DFT results

| crystal | symmetry | functional | volume [Å3/atom] | measured |
|---|---|---|---|---|
| sodium magnesium aluminum sulfide NaMg2AlS4 | I-42m | HSE | 22.7 | - |
| intermetallic BaAuSn | Imm2 | GGA-PBEsol | 28.0 | - |
| AuAsO3 | C2/m | SevenNet-l3i5 (machine-learned potential) | 13.7 | - |
| mercury selenide HgSe | Pnma | rVV10 | 28.9 | HgSe (F-43m): volume 28.07 Å³/atom (diffraction) |
| intermetallic AuAg4 | I4/mmm | MACE-MPA-0 (machine-learned potential) | 18.0 | - |
| intermetallic TiRh3 | Pm-3m | r²SCAN | 13.9 | volume 13.96 Å³/atom (diffraction) |
| intermetallic Ir5RhPt2Al8 | Fmmm | HSE | 13.6 | - |
| intermetallic CoAuSn4 | P4/mmm | DFT-LDA | 21.3 | - |